With M08-SO, we obtain for In replacing Ga (site 2 of 4) in Ga7NAs6 (No. 119) (1 of 14 replaced) a computed largest energy gap near the Fermi level of 2.385 eV and a computed energy gap between occupied and unoccupied states of 2.385 eV.

Calculations on Mo replacing vanadium (4-fold site) in MgV4O10 (No. 2) (1 of 8 replaced) with hybrid DFT (HSE06) (remark: doubtful: the result may owe much to the strain of another method's geometry) yield a computed largest energy gap near the Fermi level of 1.144 eV and a computed energy gap between occupied and unoccupied states of 1.144 eV.

With N12, we obtain for a neutral H interstitial in RbLiSnF6 (P312) (27-atom cell) a computed largest energy gap near the Fermi level of 3.572 eV and a computed energy gap between occupied and unoccupied states of 0.141 eV.

Calculations on W replacing Mo in scheelite-type barium molybdate (No. 88) (1 of 4 replaced) with r²SCAN+rVV10 yield a computed largest energy gap near the Fermi level of 4.678 eV and a computed energy gap between occupied and unoccupied states of 4.678 eV. As measured, undoped BaMoO4 (scheelite, I41/a) has an optical gap of 4.5 eV (powder, ball-milled 5 h at 500 rpm, crystallite size 24 nm, UV-Vis absorption).

Calculations on K substituting for Ba in Ba2TiSnO6 (Fm-3m) (1 in 8) with DFT (r2SCAN) yield a computed largest energy gap near the Fermi level of 3.453 eV and a computed energy gap between occupied and unoccupied states of 0.000 eV.

Calculations on Si replacing P (site 1 of 4) in InAl6P7 (No. 119) (1 of 14 replaced) with hybrid DFT (HSE06) yield a computed largest energy gap near the Fermi level of 1.576 eV and a computed energy gap between occupied and unoccupied states of 0.000 eV.

With r²SCAN+D3(BJ)-ATM, we obtain for O substituting for N (site 1 of 8) in InGa5Al2N8 (Cm) (1 in 16) a computed largest energy gap near the Fermi level of 1.616 eV and a computed energy gap between occupied and unoccupied states of 0.000 eV.

Calculations on a neutral Te vacancy defect (next to 2 Ba and 2 La) in BaLa2Te4 (No. 63) (28-atom supercell) with DFT (r2SCAN) yield a computed largest energy gap near the Fermi level of 1.203 eV and a computed energy gap between occupied and unoccupied states of 0.000 eV.

Calculations on a neutral interstitial H atom in RbBe2F5 (No. 5) (32-atom supercell) with HISS yield a computed largest energy gap near the Fermi level of 7.109 eV, a computed energy gap between occupied and unoccupied states of 7.109 eV, a M_tot per cell of 1 μB and a maximum atom-resolved spin moment of 0.829 μB.

With hybrid DFT (HSE06), we obtain for ZnV2O4 (No. 160) (remark: doubtful) a computed largest energy gap near the Fermi level of 2.194 eV.

Calculations on Hf replacing Mo (site 2 of 2) in β′-molybdenum trioxide (1 of 8 replaced) with WC yield a computed largest energy gap near the Fermi level of 0.979 eV and a computed energy gap between occupied and unoccupied states of 0.196 eV. As measured, undoped MoO3 (Pnma) has a band gap of 2.9 eV (crystalline).

With HISS, we obtain for a neutral Mo interstitial in K2MoO3S (C2/m) (28-atom cell) a computed largest energy gap near the Fermi level of 1.871 eV, a computed energy gap between occupied and unoccupied states of 0.697 eV, a M_tot per cell of 2 μB and a maximum atom-resolved spin moment of 1.349 μB.

Calculations on W replacing vanadium in copper(II) orthovanadate (Cu3V2O8) (No. 14) (1 of 4 replaced) with DFT (r2SCAN) (remark: not the ground state) yield a computed largest energy gap near the Fermi level of 0.913 eV and a computed energy gap between occupied and unoccupied states of 0.000 eV. When undoped Cu3V2O8 (phase not stated) is measured, the band gap is 2.0 eV (indirect).

With GW (G₀W₀@HSE06), we obtain for C-type yttrium oxide a computed largest energy gap near the Fermi level of 6.080 eV and a computed energy gap between occupied and unoccupied states of 6.080 eV. In the lab, it shows a band gap of 5.5 eV (bixbyite).

Calculations on GaBP2 (No. 115) with hybrid DFT (HSE06) yield a computed largest energy gap near the Fermi level of 1.193 eV and a computed energy gap between occupied and unoccupied states of 1.193 eV.

Calculations on Cl replacing S in Na2HSI (No. 11) (1 of 8 replaced) with r²SCAN+D3(BJ)-ATM yield a computed largest energy gap near the Fermi level of 2.141 eV and a computed energy gap between occupied and unoccupied states of 2.141 eV.

Calculations on N replacing O (2-fold site) in LuSeO3Cl (No. 62) (1 of 12 replaced) with DFT (PBEsol) yield a computed largest energy gap near the Fermi level of 3.062 eV and a computed energy gap between occupied and unoccupied states of 0.546 eV.

Calculations on ZrTi2SnS8 (No. 10) with HSE06+D3(BJ) yield a computed largest energy gap near the Fermi level of 0.726 eV and a computed energy gap between occupied and unoccupied states of 0.726 eV.

With DFT (r2SCAN), we obtain for Pb4S2SeTe (No. 99) a computed largest energy gap near the Fermi level of 0.609 eV and a computed energy gap between occupied and unoccupied states of 0.609 eV.

With hybrid DFT (HSE06), we obtain for Cl replacing Br in KHBr2 (No. 140) (1 of 16 replaced) a computed largest energy gap near the Fermi level of 5.481 eV and a computed energy gap between occupied and unoccupied states of 5.481 eV.

With hybrid DFT (HSE06), we obtain for Mg replacing Ag in BaScAgS2Se (No. 63) (1 of 6 replaced) a computed largest energy gap near the Fermi level of 1.990 eV and a computed energy gap between occupied and unoccupied states of 0.000 eV.

Calculations on Mg replacing Ti in baddeleyite titanium dioxide (1 of 8 replaced) with r²SCAN+D3(BJ) yield a computed largest energy gap near the Fermi level of 2.026 eV and a computed energy gap between occupied and unoccupied states of 0.000 eV. In the lab, TiO2 (TiO2(B)) shows a band gap of 3.0 eV (n-type).

With hybrid DFT (HSE06), we obtain for Ag replacing Ru (site 1 of 3) in high-temperature Ru2Ge3 (1 of 16 replaced) a computed largest energy gap near the Fermi level of 0.224 eV and a computed energy gap between occupied and unoccupied states of 0.000 eV. Experimentally, undoped Ru2Ge3 (tetragonal (high-temperature), P-4c2) has a band gap of 0.34 eV (high-temperature phase, from resistivity, resistivity vs temperature).

With evGW0@r²SCAN, we obtain for Se replacing S in Ca2SCl2 (No. 166) (1 of 7 replaced) a computed largest energy gap near the Fermi level of 6.593 eV and a computed energy gap between occupied and unoccupied states of 6.593 eV.